Calculations on ordered MgSn$_{0.5}$Ge$_{0.5}$O$_{3}$ (space group #146) with PET-OMat-S (machine-learned potential) yield a B$_{0}$ of 148 GPa. With PBEsol, we obtain for a 2D sheet of Bi$_{2}$SeS$_{2}$ an ionisation energy of 5.22 eV. With bond-order (force field), we obtain for hexagonal cadmium telluride (ε$_{biax}$ = +2% in the (11$\bar{2}$0) plane) an energy difference ΔE with respect to the unstrained lattice of 5.326 meV/atom and an average in-plane stress (σ$_{xx}$ + σ$_{yy}$)/2 (tensile > 0) of 1.244 GPa. With LDA, we obtain for alpha-iron an atomic volume of 10.5 Å³/atom. Experimentally, it has a volume of 11.84 Å³/atom (diffraction). With r²SCAN+D4, we obtain for gallium phosphide (space group #166) an atomic volume of 20.1 Å³/atom. Experiment gives GaP (F-43m) a volume of 20.24 Å³/atom (diffraction). With r²SCAN, we obtain for CdMnS2 (space group Cm) an atomic volume of 23.5 Å³/atom. With PBEsol, we obtain for a 2D sheet of ReMoSe$_{4}$ (rhenium molybdenum selenide) a work function φ of 4.32 eV. Calculations on WMo$_{2}$S$_{6}$ (tungsten molybdenum sulfide) (space group #8) (ε$_{biax}$ = +3% in the (001) plane) with PBE+D3(BJ) yield a longest W bond length in the first coordination shell of 2.420 Å and an ε$_{⊥}$ (normal to the (001) plane) of -1.550 %. With PBEsol, we obtain for YScTa$_{2}$O$_{8}$ (yttrium scandium tantalum oxide) (space group #3) (ε$_{biax}$ = +1.6% in the (001) plane) an atomic volume of 12.3 Å³/atom. With GW (G₀W₀@PBE), we obtain for CdCl2-type magnesium chloride (ε$_{biax}$ = -1.2% in the (0001) plane) a calculated E$_{g}$^dir of 8.314 eV. Experiment gives unstrained MgCl2 (R-3m) a band gap of 9.2 eV. With PBEsol, we obtain for NbCrGe (space group P-62m) a formation energy per atom of -0.33 eV/atom. Calculations on ordered Cd$_{0.5}$Zn$_{0.5}$O (space group #160) with PBE yield an atomic volume of 14.6 Å³/atom. Calculations on BeNi (space group Pm-3m) with PBEsol yield an atomic volume of 8.6 Å³/atom. With r²SCAN, we obtain for intermetallic FeNi (space group #221) an atomic volume of 11.5 Å³/atom. In experiments on FeNi (P4/mmm), the volume is 11.49 Å³/atom (diffraction). With rev-vdW-DF2, we obtain for γ-copper(I) bromide (ε$_{biax}$ = +2% in the (001) plane) (remark: without LO-TO splitting) a maximum zone-center phonon frequency (no LO-TO splitting) of 130 cm-1. Measurements on unstrained CuBr (F-43m) find a highest zone-centre phonon of 138 cm⁻¹ (single crystal, 80 K, Raman). With PBE, we obtain for a 2D sheet of SnSSe (remark: doubtful) an ionisation energy of 5.99 eV.